Simulation summary

Calculations on Co2LiSi (cobalt lithium silicide) [Fm-3m, no. 225] (at the lattice parameters of Co2FeSi) with DFT-PBEsol yield a magnetic moment of 0.00 Bohr magnetons per atom.
Calculations on Bi3GaS3Te3 [Pm] (+2.4% biaxial strain in the (001) plane, other dimensions held) with DFT (LDA) yield a calculated energy gap of 0.43 eV.
Calculations on Nb4GaC2 (niobium gallium carbide) [R-3m, no. 166] with N12 (remark: doubtful: it includes the strain energy of another functional's geometry) yield a formation enthalpy of -0.60 eV per atom.
With PET-MAD-S 1.6 (machine-learned potential), we obtain for In3BP4 [R3m] (remark: without LO-TO splitting) a top zone-centre optical mode of 710 1/cm.
Calculations on intermetallic Ti8NiZn3 [P4/mmm, no. 123] with DFT-PBEsol (remark: without LO-TO splitting) yield a top zone-centre optical mode of 306 1/cm.
Calculations on Sr2Pd3AuBi4 [P-4m2] with DFT-PBEsol yield a volume per atom of 25.5 Å3/atom.
Calculations on intermetallic Mn2Co3Ga [P-3m1, no. 164] with MACE-MPA-0 (machine-learned potential) yield a lowest zone-centre optic mode frequency (negative when imaginary) of 98.50 1/cm.
With hybrid DFT (HSE06), we obtain for magnesium acetylide [P4_2/mnm, no. 136] (biaxially strained by +1.5% in the (110) plane, cell otherwise fixed) (remark: doubtful) an orientationally averaged effective hole mass (harmonic average) of 1.335 m0.
With rev-vdW-DF2, we obtain for CaLiBi [P63/mmc] a formation enthalpy of -0.80 eV per atom.
With DFT-PBEsol, we obtain for MoP2 [Cmc21] (+0.75% uniaxial strain along [100]) an electronic DOS in a window of about ±0.2 eV centered on the Fermi energy of 0.170 states/eV per atom, an energy relative to the unstrained structure of 0.684 meV atom⁻¹ and a uniaxial stress (tension positive) of 2.042 GPa.
With r2SCAN-L, we obtain for intermetallic Li7Cu [Cmmm, no. 65] (remark: doubtful) an electronic DOS in a window of about ±0.2 eV centered on the Fermi energy of 0.381 states/eV per atom.
With DFT (r2SCAN), we obtain for Na3Ag3Zn2NiO6 [P31m, no. 157] a density ρ of 5.668 g/cm^3, a ⟨d_NN⟩ of 2.086 Å, an a-axis length of 5.502 Å, a c of 7.577 Å and a ⟨d_NN⟩ (Ag site, 3-fold coordination) of 2.292 Å.
With MS-B86bl, we obtain for intermetallic FeCo3Pd [P-1, no. 2] an electronic DOS in a window of about ±0.4 eV centered on the Fermi energy of 0.795 states/eV per atom, a spin polarisation near the Fermi level of -63.67 % and a largest local spin magnetic moment μ_spin of 2.872 μ_B.
Calculations on Cd4HgSe5 [I4/mmm] with PET-OMat-S (machine-learned potential) (remark: without LO-TO splitting) yield a top zone-centre optical mode of 138 1/cm.
With vdW-DF-cx, we obtain for intermetallic MgZrPdHg [F-43m, no. 216] a formation enthalpy of -0.57 eV per atom.
Measurements on CdTe (F-43m) find a hole mass of 0.72 mₑ (of the heavy hole) and a shear modulus of 14.2 GPa. Measurements on CdTe (cubic, F-43m) find a Young's modulus of 36.52 GPa. With DFT (LDA), we obtain for cadmium telluride [P-3m1, no. 164] an orientationally averaged effective hole mass (harmonic average) of 0.211 m0, a VRH shear modulus G of 13.55 GPa, a Young's modulus (Voigt–Reuss–Hill average) of 35.91 GPa, a C11 of 62.76 GPa and a C12 of 30.40 GPa.